Computed values

r²SCAN+rVV10 run on V4Ni3 intermetallic (P6/mmm) finished: density of states within about 0.2 eV of the Fermi level = 0.955 states/eV per atom
r²SCAN+rVV10 run on strontium gold germanide SrAuGe2 (Cmcm) finished: density of states within about 0.2 eV of the Fermi level = 0.367 states/eV per atom
N12 run on MoNi3Ag4 intermetallic (R3m), lattice parameters set to CoNi3Ag4 values finished: density of states within about 0.2 eV of the Fermi level = 0.902 states/eV per atom, spin polarisation near the Fermi level = -27.73 %, largest spin moment on one atom = 0.416 μB
LDA run on antimony telluride (Sb2Te3) (R-3m), (10-10) in-plane biaxial strain of +1.5%, no out-of-plane cell relaxation finished: density of states within about 0.2 eV of the Fermi level = 0.285 states/eV per atom
PBEsol+SOC run on BaIrPb intermetallic (P4/nmm), pressurized to 8 GPa finished: density of states within about 0.2 eV of the Fermi level = 0.718 states/eV per atom
LDA run on CsCl-type YAs (Pm-3m) finished: density of states within about 0.2 eV of the Fermi level = 0.596 states/eV per atom, mean Fermi velocity = 3.645 10⁵ m/s
r2SCAN run on yttrium tin telluride Y4SnTe4 (C2/m), (100) in-plane biaxial strain of +1.5%, no out-of-plane cell relaxation finished: density of states within about 0.2 eV of the Fermi level = 0.046 states/eV per atom, energy relative to the unstrained cell = 3.931 meV/atom, mean in-plane stress, positive in tension = 1.285 GPa
r2SCAN run on 1T-zirconium ditelluride finished: density of states within about 0.2 eV of the Fermi level = 0.227 states/eV per atom, mean Fermi velocity = 3.914 10⁵ m/s
LDA run on zinc indium antimonide Zn2InSb2 (I4/mmm) finished: density of states within about 0.2 eV of the Fermi level = 0.327 states/eV per atom
rev-vdW-DF2 run on tungsten hafnium telluride WHfTe4 (Cm) finished: density of states within about 0.2 eV of the Fermi level = 0.662 states/eV per atom
r²SCAN+rVV10 run on Ta3RhFe2Al3 intermetallic (P-62m) (remark: doubtful: the average over energy may be far from the value at the Fermi level itself, and can even change the other way) finished: density of states within about 0.2 eV of the Fermi level = 0.541 states/eV per atom
HSE06 run on Ti5CoZn4 intermetallic (P4/mmm) finished: density of states within about 0.2 eV of the Fermi level = 0.408 states/eV per atom
AM05 run on iron aluminum oxide Fe6Al2O (Fm-3m), parallel magnetic moments finished: density of states within about 0.2 eV of the Fermi level = 1.235 states/eV per atom, spin polarisation near the Fermi level = -33.38 %, largest spin moment on one atom = 1.279 μB
rev-vdW-DF2 run on zirconium triselenide (ZrSe3) (Cmcm), lattice parameters set to TiSe3 values finished: density of states within about 0.2 eV of the Fermi level = 0.295 states/eV per atom
r²SCAN-L run on CrIr4Rh2Pd intermetallic (P-4m2) finished: density of states within about 0.2 eV of the Fermi level = 0.981 states/eV per atom, spin polarisation near the Fermi level = 10.60 %, largest spin moment on one atom = 1.595 μB
LDA run on rutile chromium dioxide (remark: not the ground state) finished: density of states within about 0.2 eV of the Fermi level = 0.705 states/eV per atom, largest spin moment on one atom = 1.696 μB
SCAN run on Mn2B (I4/mcm), at 8 GPa finished: density of states within about 0.2 eV of the Fermi level = 0.746 states/eV per atom
r2SCAN run on Au2Ag2Ga (C2/c) finished: density of states within about 0.2 eV of the Fermi level = 0.303 states/eV per atom
PBEsol run on Co6PtPd intermetallic (P4/mmm) finished: density of states within about 0.2 eV of the Fermi level = 1.163 states/eV per atom, spin polarisation near the Fermi level = -70.56 %, largest spin moment on one atom = 1.769 μB
HSE06 run on ZrIr2Co intermetallic (P4/mmm), ε_biax = -2.4% in the (100) plane finished: density of states within about 0.2 eV of the Fermi level = 0.465 states/eV per atom, mean Fermi velocity = 5.944 10⁵ m/s, energy relative to the unstrained cell = 25.24 meV/atom, mean in-plane stress, positive in tension = -12.14 GPa
r2SCAN run on InS (Fm-3m), at 1.5 GPa finished: density of states within about 0.2 eV of the Fermi level = 0.459 states/eV per atom, mean Fermi velocity = 8.099 10⁵ m/s
optB86b-vdW run on Pt7Ni intermetallic (Fm-3m), uniaxial strain ∥ [111]: -3% finished: density of states within about 0.2 eV of the Fermi level = 1.627 states/eV per atom, spin polarisation near the Fermi level = -24.02 %, largest spin moment on one atom = 0.838 μB
r2SCAN run on MoWPt4 intermetallic (C2/m), ε_biax = -0.8% in the (100) plane finished: density of states within about 0.2 eV of the Fermi level = 0.538 states/eV per atom, energy relative to the unstrained cell = 3.863 meV/atom, mean in-plane stress, positive in tension = -5.171 GPa
r²SCAN+rVV10 run on Pt2Sn5 intermetallic (R-3m) finished: density of states within about 0.2 eV of the Fermi level = 0.351 states/eV per atom
SOGGA run on Co4NiCu3 (R-3m) finished: density of states within about 0.2 eV of the Fermi level = 1.056 states/eV per atom, spin polarisation near the Fermi level = -71.41 %, largest spin moment on one atom = 1.626 μB
r²SCAN+rVV10 run on Ga2 Ge2 Te5 (P-3m1), ε_biax = +0.5% in the (0001) plane finished: density of states within about 0.2 eV of the Fermi level = 0.327 states/eV per atom, mean in-plane stress, positive in tension = 0.458 GPa
HSE06 run on HfSnMgN (Cmcm), on the lattice of HfSnZnN finished: density of states within about 0.2 eV of the Fermi level = 0.269 states/eV per atom
LDA run on gold germanide Au3Ge (Pmmn) finished: density of states within about 0.2 eV of the Fermi level = 0.264 states/eV per atom
rVV10 run on MgCo4Ga3 (P4/mmm) finished: density of states within about 0.2 eV of the Fermi level = 0.351 states/eV per atom, shear modulus (Hill average) = 86.45 GPa, Young's modulus (Hill average) = 218.0 GPa, elastic constant C11 = 281.7 GPa, elastic constant C12 = 67.15 GPa, elastic constant C13 = 109.4 GPa
GAM run on Ba4Ni (Fdd2), -1% biaxial strain in the (001) plane finished: density of states within about 0.2 eV of the Fermi level = 0.944 states/eV per atom, energy relative to the unstrained cell = 1.128 meV/atom, mean in-plane stress, positive in tension = -0.225 GPa
SCAN+rVV10 run on Nb4Cu3Rh intermetallic (Pmmm), lattice parameters set to Nb4Ir3Rh values finished: density of states within about 0.2 eV of the Fermi level = 0.852 states/eV per atom
PBEsol run on D03 Fe3Ge, uniaxial strain ∥ [111]: +1% finished: density of states within about 0.2 eV of the Fermi level = 0.764 states/eV per atom, mean Fermi velocity = 2.728 10⁵ m/s, spin polarisation near the Fermi level = -21.92 %, largest spin moment on one atom = 2.528 μB, magnetocrystalline anisotropy (positive for an easy axis) = 0.000 meV/atom, magnetocrystalline anisotropy per volume (positive for an easy axis) = -0.002 MJ/m³ [expt.: unstrained Fe3Ge (Pm-3m): ordered moment = 2.2 μB (for Fe, by magnetisation measurements)]